Crystal & Symmetry & System & experimental value & Method & Result \\
\hline
FeCo8 & I4/mmm & +2% uniaxial strain along [110] & - & PBEsol & lattice constant a 7.433 Å; lattice constant c 3.447 Å; density 9.199 g/cm³; mean distance to the nearest neighbour 2.426 Å; shortest distance from Co to its first shell of neighbours 2.408 Å; longest distance from Co to its first shell of neighbours 2.513 Å \\
PtSe & R-3m & - & - & r²SCAN+rVV10 & lattice constant a 3.746 Å; lattice constant c 19.39 Å; density 11.59 g/cm³; mean distance to the nearest neighbour 2.440 Å \\
orthorhombic Ti$_{5}$Nb & Amm2, No. 38 & - & - & r2SCAN & lattice constant a 4.434 Å; lattice constant b 3.254 Å; lattice constant c 14.48 Å; density 5.281 g/cm³; mean distance to the nearest neighbour 2.799 Å; shortest distance from Nb to its first shell of neighbours 2.790 Å \\
trigonal Mg$_{2}$HgCdSe$_{4}$ & P3m1, No. 156 & - & - & HSE06 & lattice constant a 4.294 Å; lattice constant c 13.92 Å; density 5.062 g/cm³; mean distance to the nearest neighbour 2.604 Å \\
MgAl$_{2}$O$_{4}$ spinel & - & uniaxially strained by -1.5% along [111] & unstrained MgAl2O4 (face-centred cubic, Fd-3m): a = 8.083 Å; unstrained MgAl2O4 (spinel, Fd-3m): density 3.58 g/cm³ & HSE06 & lattice constant a 8.055 Å; density 3.617 g/cm³; mean distance to the nearest neighbour 1.911 Å; shortest distance from Al to its first shell of neighbours 1.907 Å; longest distance from Al to its first shell of neighbours 1.917 Å; mean transverse strain 0.301 % \\
cubic BiTe & Fm$\bar{3}$m, No. 225 & - & a = 6.47 Å (halite, 298 K); BiTe (tsumoite, P-3m1): density 8.23 g/cm³ & r2SCAN & lattice constant a 6.471 Å; density 8.252 g/cm³; mean distance to the nearest neighbour 3.235 Å; shortest distance from Bi to another atom 3.235 Å \\
rhombohedral CuCPS & R3m, No. 160 & ordered R3m structure with 40% unlike-atom pairs & - & r2SCAN & lattice constant a 3.866 Å; lattice constant c 18.17 Å; density 2.936 g/cm³; mean distance to the nearest neighbour 1.735 Å \\
tetragonal LiO$_{2}$Br & P4$_{2}$/ncm, No. 138 & ε$_{biax}$ = -1.2% in the (001) plane & - & HSE06+D3 & lattice constant a 4.780 Å; lattice constant c 9.975 Å; density 3.464 g/cm³; mean distance to the nearest neighbour 1.789 Å; shortest distance from Li to its first shell of neighbours 1.967 Å; longest distance from Li to its first shell of neighbours 1.967 Å \\
tetragonal CaPdCuGa$_{2}$ & I$\bar{4}$m2, No. 119 & at a pressure of 10 GPa & - & r2SCAN & lattice constant a 3.991 Å; lattice constant c 10.39 Å; density 7.015 g/cm³; mean distance to the nearest neighbour 2.554 Å; shortest distance from Pd to its first shell of neighbours 2.424 Å; longest distance from Pd to its first shell of neighbours 2.424 Å \\
monoclinic Si$_{7}$C & Pm, No. 6 & at a pressure of 5 GPa & - & r2SCAN & lattice constant a 5.960 Å; lattice constant b 3.565 Å; lattice constant c 6.245 Å; density 2.611 g/cm³; mean distance to the nearest neighbour 2.109 Å; shortest distance from C to its first shell of neighbours 1.919 Å \\
33R-SiC & - & - & a = 3.08, c = 83.1 Å (33R); SiC (4H, P63mc): density 3.2 g/cm³ & r2SCAN & lattice constant a 3.078 Å; lattice constant c 83.07 Å; density 3.225 g/cm³; mean distance to the nearest neighbour 1.884 Å; shortest distance from Si to its first shell of neighbours 1.883 Å; longest distance from Si to its first shell of neighbours 1.893 Å \\
monoclinic La$_{6}$As$_{2}$SbBi$_{3}$ & C2/m, No. 12 & ε$_{biax}$ = +1% in the (010) plane & - & r2SCAN & lattice constant a 20.20 Å; lattice constant b 4.545 Å; lattice constant c 9.287 Å; density 6.937 g/cm³; mean distance to the nearest neighbour 3.203 Å; shortest distance from Bi to its first shell of neighbours 3.264 Å \\
tetragonal Al$_{4}$SnSiTe$_{2}$ & I$\bar{4}$, No. 82 & ε$_{biax}$ = +1% in the (001) plane & - & HSE06 & lattice constant a 6.139 Å; lattice constant c 12.11 Å; density 3.711 g/cm³; mean distance to the nearest neighbour 2.551 Å; shortest distance from Al to its first shell of neighbours 2.451 Å; longest distance from Al to its first shell of neighbours 2.779 Å \\
trigonal Mn$_{2}$Ga$_{3}$ & P$\bar{3}$m1, No. 164 & ε$_{biax}$ = -2.4% in the (0001) plane & - & PBEsol & lattice constant a 3.994 Å; lattice constant c 4.969 Å; density 7.719 g/cm³; mean distance to the nearest neighbour 2.411 Å; shortest distance from Ga to its first shell of neighbours 2.377 Å; longest distance from Ga to its first shell of neighbours 2.977 Å \\
tetragonal Zn$_{2}$TiO$_{4}$ & - & ε$_{biax}$ = -1.5% in the (001) plane & unstrained Zn2TiO4 (P4322): a = 6.007, c = 8.415 Å (powder XRD); unstrained Zn2TiO4 (spinel, Fd-3m): density 5.295 g/cm³ (X-ray density) & HSE06 & lattice constant a 5.924 Å; lattice constant c 8.577 Å; density 5.355 g/cm³; mean distance to the nearest neighbour 1.944 Å; shortest distance from Zn to its first shell of neighbours 1.970 Å; longest distance from Zn to its first shell of neighbours 2.142 Å \\
monoclinic HfVO$_{4}$ & C2/m, No. 12 & - & - & r2SCAN & lattice constant a 12.67 Å; lattice constant b 3.856 Å; lattice constant c 6.638 Å; density 6.294 g/cm³; mean distance to the nearest neighbour 1.885 Å; β of the conventional cell 107.3 ° \\